DFT results

Q: What does r2SCAN give for Co substituting for Al in Nb4AlC3 (space group P63/mmc) (25% Co)?
A: The length of lattice vector a is 3.139 Å, the unit cell dimension c is 24.06 Å, the ⟨dNN⟩ (dopant site, 12-fold coordination) is 2.921 Å and the ΔV_atom/V_atom is -1.063 %.

Task: estimate the r2SCAN result for a substitutional In impurity at the Ge site (site 1 of 2) in GeS2 (space group Fdd2) (substituted fraction x = 1/12).
Answer: length of lattice vector a 11.70 Å, lattice parameter b 22.96 Å, unit cell dimension c 7.197 Å, ⟨dNN⟩ (dopant site, 4-fold coordination) 2.472 Å and ΔV_atom/V_atom -3.928 %

Task: estimate the r2SCAN result for PtPd2Ge4 (space group R-3m).
Answer: length of lattice vector a 3.946 Å and unit cell dimension c 27.25 Å

Q: What does r2SCAN give for CrFe4Rh (space group F-43m)?
A: The length of lattice vector a is 6.785 Å, the density is 8.044 g cm⁻³, the nearest-neighbor distance averaged over all atoms is 2.528 Å and the mean bond length at the Cr site for 16-fold coordination is 2.843 Å.

Task: estimate the HSE06 result for SnO2 (space group P42/nmc).
Answer: length of lattice vector a 3.535 Å, unit cell dimension c 5.454 Å, density 7.342 g cm⁻³, nearest-neighbor distance averaged over all atoms 2.006 Å and mean bond length at the Sn site for 4-fold coordination 2.006 Å
In the lab, SnO2 (P42/mnm) shows a density of 7 g/cm³ (288 to 298 K).

Q: What does r2SCAN give for Cu2CdSiSe4 (space group I-42m)?
A: The length of lattice vector a is 5.739 Å and the unit cell dimension c is 10.89 Å.

Q: What does r2SCAN give for a substitutional Ta impurity at the Zr site in ZrTi4Mn (space group C2/m) (with 16.7% tantalum)?
A: The length of lattice vector a is 9.594 Å, the lattice parameter b is 4.477 Å, the unit cell dimension c is 5.525 Å, the ⟨dNN⟩ (dopant site, 14-fold coordination) is 2.950 Å and the ΔV_atom/V_atom is -1.004 %.

Q: What does r2SCAN give for a substitutional N impurity at the O site (next to 2 Sc and 2 Y) in YSc2O4 (space group Cmcm) (substituted fraction x = 1/24)?
A: The length of lattice vector a is 3.121 Å, the lattice parameter b is 10.31 Å, the unit cell dimension c is 10.32 Å, the ⟨dNN⟩ (dopant site, 4-fold coordination) is 2.140 Å and the ΔV_atom/V_atom is 0.099 %.

Task: estimate the r2SCAN result for Sc4Pd2AuIn (space group R-3m).
Answer: length of lattice vector a 4.778 Å and unit cell dimension c 23.54 Å

Q: What does r2SCAN give for MoSi7C8 (space group I-4m2)?
A: The length of lattice vector a is 6.259 Å and the unit cell dimension c is 8.851 Å.

Q: What does r2SCAN give for ordered Si0.5Ge0.5 (space group Cmc21)?
A: The length of lattice vector a is 3.907 Å, the lattice parameter b is 10.94 Å and the unit cell dimension c is 12.88 Å.

Q: What does PBEsol give for NiBi3 (space group Pnma)?
A: The length of lattice vector a is 8.799 Å, the lattice parameter b is 4.081 Å, the unit cell dimension c is 11.33 Å, the density is 11.20 g cm⁻³, the nearest-neighbor distance averaged over all atoms is 2.688 Å and the shortest nearest-neighbor distance is 2.607 Å.
In experiments on it, a = 8.88, b = 4.098, c = 11.485 Å (orthorhombic NiBi3, 300 K, Pnma setting, powder XRD, on the paper's own axes) and the density is 10.9 g/cm³ (single crystal, X-ray density, X-ray diffraction).

Q: What does r2SCAN give for a substitutional H impurity at the O site in rhombohedral BaTiO3 (substituted fraction x = 1/21)?
A: The length of lattice vector a is 5.656 Å, the unit cell dimension c is 6.935 Å, the ⟨dNN⟩ (dopant site, 2-fold coordination) is 2.183 Å and the ΔV_atom/V_atom is -1.507 %.

Q: What does PBEsol give for Ti substituting for Hf in MgHf2Ni9 (space group P4/mmm) (1 in 8)?
A: The length of lattice vector a is 3.651 Å, the unit cell dimension c is 10.87 Å, the ⟨dNN⟩ (dopant site, 12-fold coordination) is 2.537 Å and the ΔV_atom/V_atom is -0.788 %.

Task: estimate the r2SCAN result for La3IrO7 (space group Cmcm).
Answer: length of lattice vector a 11.25 Å, lattice parameter b 7.449 Å and unit cell dimension c 7.616 Å
Measurements on it find a = 11.21, b = 7.498, c = 7.611 Å (single crystal, single-crystal X-ray diffraction, on the paper's own axes).

Q: What does r2SCAN give for Be4CoAl (space group F-43m)?
A: The length of lattice vector a is 5.936 Å.